greenockite (cadmium sulfide), -1% [1-100] uniaxial strain / PET-OMat-S (machine-learned potential) / atomic volume: 26.1 Å3/atom [measured: unstrained CdS (P63mc): volume = 25.12 Å³/atom (diffraction)]
TaNbPt10 in C2/m, monoclinic / PBEsol / atomic volume: 15.3 Å3/atom
In2PbBr2I2 in C2/m, monoclinic / PET-MAD-S 1.6 (machine-learned potential) / atomic volume: 39.0 Å3/atom
KNaBa2Br6 in R3, rhombohedral, biaxially strained by +0.75% in the (0001) plane / r2SCAN / atomic volume: 39.7 Å3/atom
Ga5PAs2Sb2 in R3m, rhombohedral / PET-OMAD-S (machine-learned potential) / atomic volume: 24.4 Å3/atom
Co2SbAsS2 in P2_1, monoclinic / MS1 / atomic volume: 15.5 Å3/atom
CaPbHf2O6 in Imm2, orthorhombic, biaxially strained by +2% in the (100) plane / SevenNet-0 (machine-learned potential) / atomic volume: 13.9 Å3/atom
Ge4Sn2SiC in Pm, monoclinic / HSE06 / atomic volume: 21.9 Å3/atom